First-principles data

Q: What does MACE-MPA-0 (machine-learned potential) give for Li2Mg4Ni2Ag (Cm)?
A: The mean atomic volume is 16.5 Å³/atom.

As measured, PbSe (Fm-3m) has a volume of 28.71 Å³/atom (diffraction).
Task: estimate the PET-OMAD-S (machine-learned potential) result for PbSe (P63/mmc).
Answer: mean atomic volume 28.8 Å³/atom

Q: What does MACE-MPA-0 (machine-learned potential) give for ScPdIn2 (Cmcm)?
A: The mean atomic volume is 20.9 Å³/atom.

In experiments on Co2V2O7 (P21/c), the volume is 11.71 Å³/atom (diffraction).
Task: estimate the PBEsol result for Co2V2O7 (C2/m).
Answer: mean atomic volume 11.4 Å³/atom

Q: What does SevenNet-l3i5 (machine-learned potential) give for LaCO3F (P-62m)?
A: The mean atomic volume is 12.7 Å³/atom.

Q: What does PBEsol give for Mo2P3 (C2/m)?
A: The mean atomic volume is 14.9 Å³/atom.

Q: What does PET-MAD-S 1.6 (machine-learned potential) give for stannite Cu2CdGeSe4 (I-42m)?
A: The mean atomic volume is 23.2 Å³/atom.

Q: What does r²SCAN+D3(BJ) give for K2CdCl4 (C2/m) (remark: doubtful: it relaxed to a cell whose proportions differ from the given one's by over 8%)?
A: The mean atomic volume is 26.3 Å³/atom.